Simulation summary

RbPt3Hg4Bi (P6/mmm)
functional: r2SCAN
volume: 23.7 Å³ per atom

LiY2C (P-3m1)
functional: r2SCAN
volume: 23.1 Å³ per atom

EuB2O3F2 (P31m)
functional: r2SCAN+rVV10
volume: 9.7 Å³ per atom

Na3In(PO4)2 (C2/m)
functional: r2SCAN
volume: 11.8 Å³ per atom
expt.: Na3In(PO4)2 (P21/m): volume = 11.85 Å³/atom (diffraction)

Sr13Ni2Zn2 (Immm), no spin
functional: r2SCAN
volume: 41.9 Å³ per atom

NiPtGe (Pnma)
functional: r2SCAN
volume: 13.6 Å³ per atom

KMgP (P6_3/mmc), treated as non-magnetic
functional: r2SCAN
volume: 27.5 Å³ per atom

BaCe2O4 (Fd-3m)
functional: r2SCAN
volume: 19.9 Å³ per atom

BiTeCl (P6_3mc)
functional: r2SCAN+D3
volume: 33.1 Å³ per atom

cubic BN
functional: vdW-DF-cx
volume: 5.9 Å³ per atom
expt.: volume = 5.91 Å³/atom (diffraction)

MgP4 (P41212)
functional: r2SCAN
volume: 19.7 Å³ per atom
expt.: MgP4 (P21/c): volume = 19.46 Å³/atom (diffraction)

KNbS2 (P6_3/mmc)
functional: HSEsol
volume: 19.2 Å³ per atom
expt.: volume = 19.65 Å³/atom (diffraction)

Co3V2O9 (P-1)
functional: r2SCAN
volume: 11.6 Å³ per atom

CrRuCl6 (R3)
functional: r2SCAN+U
volume: 23.6 Å³ per atom

LaCr2SiN (Cmcm)
functional: r2SCAN
volume: 16.1 Å³ per atom

ScNi4Zn3 (P4/mmm)
functional: PBE
volume: 12.9 Å³ per atom